{"formula": "TlYNbO2", "sg": "P3, no. 143", "xc": "DFT (r2SCAN)", "atomic volume [A^3/atom]": 18.4}
{"formula": "o'-P2O5", "sg": "Pnma", "xc": "DFT (r2SCAN)", "atomic volume [A^3/atom]": 11.7, "expt.": "volume 11.50 Å³/atom (233 K, diffraction)"}
{"formula": "trimagnesium dinitride (Mg3N2)", "sg": "R-3m, no. 166", "xc": "DFT (r2SCAN)", "atomic volume [A^3/atom]": 14.5}
{"formula": "Ta2Se5", "sg": "P21/m", "case": "no spin", "xc": "r2SCAN+rVV10", "atomic volume [A^3/atom]": 22.9}
{"formula": "In2Ge", "sg": "P21/m, no. 11", "xc": "DFT (r2SCAN)", "atomic volume [A^3/atom]": 25.4}
{"formula": "NiSb3O6", "sg": "P2/c, no. 13", "xc": "r2SCAN+U+rVV10", "atomic volume [A^3/atom]": 14.5}
{"formula": "In3SbS4", "sg": "P-4m2", "xc": "r2SCAN+rVV10", "atomic volume [A^3/atom]": 24.1}
{"formula": "palladium monocarbide (PdC)", "sg": "P3, no. 143", "xc": "r2SCAN+rVV10", "atomic volume [A^3/atom]": 12.1}
{"formula": "Cu3SnO5", "sg": "Pna21, no. 33", "xc": "r2SCAN+U", "atomic volume [A^3/atom]": 11.0}
{"formula": "dimanganese nitride (Mn2N)", "sg": "P42/mnm, no. 136", "xc": "DFT (r2SCAN)", "atomic volume [A^3/atom]": 11.4}
{"formula": "MnZr3N5", "sg": "Cm, no. 8", "xc": "DFT (r2SCAN)", "atomic volume [A^3/atom]": 12.4}
{"formula": "Mg2MnSnO6", "sg": "R-3, no. 148", "xc": "r2SCAN+U+rVV10", "atomic volume [A^3/atom]": 10.4}
{"formula": "Ti4O3N2", "sg": "Pmmm, no. 47", "xc": "DFT (r2SCAN)", "atomic volume [A^3/atom]": 10.0}
{"formula": "FeCoB", "sg": "Ima2, no. 46", "xc": "DFT (r2SCAN)", "atomic volume [A^3/atom]": 8.8}
{"formula": "GeSb2Se6", "sg": "P-31m, no. 162", "xc": "r2SCAN+rVV10", "atomic volume [A^3/atom]": 26.2}
{"formula": "Y4As2Se3", "sg": "C2/m, no. 12", "xc": "r2SCAN+rVV10", "atomic volume [A^3/atom]": 26.7}
{"formula": "Ca3Cu8O11", "sg": "P2/m", "xc": "r2SCAN+U+rVV10", "atomic volume [A^3/atom]": 11.8}
{"formula": "SbBSeS3", "sg": "P212121, no. 19", "xc": "r2SCAN+rVV10", "atomic volume [A^3/atom]": 24.0}
{"formula": "Mn3GaO6", "sg": "Ia-3, no. 206", "xc": "r2SCAN+U", "atomic volume [A^3/atom]": 10.4}
{"formula": "Sc3Zr3Si2P4S24Cl", "sg": "P1, no. 1", "xc": "r2SCAN+rVV10", "atomic volume [A^3/atom]": 24.4}
{"formula": "ThMn12-type titanium dodecaberyllide", "xc": "DFT (r2SCAN)", "atomic volume [A^3/atom]": 8.6}
{"formula": "Sn2Nb2O5", "sg": "C2/m, no. 12", "xc": "r2SCAN+rVV10", "atomic volume [A^3/atom]": 16.7}
{"formula": "NaLi4Sc6Cr3O6(CO3)10", "sg": "P-3", "xc": "DFT (r2SCAN)", "atomic volume [A^3/atom]": 10.3}
{"formula": "B2CO", "sg": "Pm, no. 6", "xc": "DFT (r2SCAN)", "atomic volume [A^3/atom]": 7.1}